DFT results

AgYCaSrSe4 (P2/m); r²SCAN+D3(BJ)-ATM; volume per atom 26 Å3/atom
Zr3MoW2Si3 (Amm2); GGA-PBEsol (remark: without LO-TO splitting); top zone-centre optical mode 421 cm⁻¹
CuBC4N4 (P-43m), +1.2% biaxial strain in the (111) plane; r²SCAN+D3(BJ); static k value 3
ordered HgS0.5Se0.5 (I4_1/amd), pressurized to 2 GPa; HSE06; volume per atom 22 Å3/atom
CuNb2C MAX phase; MS-B86bl; E_form -0.2 eV per atom
BiTlLi2Br6 (R-3); HSE06; E_form -1.2 eV per atom
Al2GaScN4 (P4mm); LDA; electron effective mass m* 0.21 m_0
ordered Ga0.8Al0.2P (Imm2); r²SCAN-L; hole effective mass (harmonic mean over directions) 0.260 m_0
LuPd2Ag (C2/m); GGA-PBEsol; volume per atom 17 Å3/atom
Ag2Cu2CaBa (P-3m1); HSE06; bulk modulus K 38 GPa
MgCsBr3 (P6_3/mmc); r²SCAN; lowest Γ-point phonon frequency excluding acoustic modes (imaginary reported as negative) 33.20 cm⁻¹; average κL at room temperature 0.839 W/(m K); lattice thermal conductivity κ⊥ (normal to c) at room temperature 0.338 W/(m K); phonon thermal conductivity along the c-axis at room temperature 1.842 W/(m K); directionally averaged lattice thermal conductivity at room temperature without isotope scattering 0.847 W/(m K)
Cu3SbS4 (P-43m); r²SCAN; volume per atom 19 Å3/atom [expt.: Cu3SbS4 (I-42m): volume = 19.55 Å³/atom (diffraction)]
Cs4Na2Li2TeSe3 (Fmm2); PET-OMat-S (machine-learned potential); lowest Γ-point phonon frequency excluding acoustic modes (imaginary reported as negative) 29.74 cm⁻¹
Al4GaN5 (Immm); OFR2; hole effective mass (harmonic mean over directions) 0.666 m_0
α-SnO (P4/nmm), -1% axial strain in the [110] direction; optB88-vdW; volume per atom 19 Å3/atom [expt.: unstrained SnO (P4/nmm): volume = 17.46 Å³/atom (diffraction)]
MgY2Ag (P4/mmm); GGA-PBEsol (remark: without LO-TO splitting); top zone-centre optical mode 230 cm⁻¹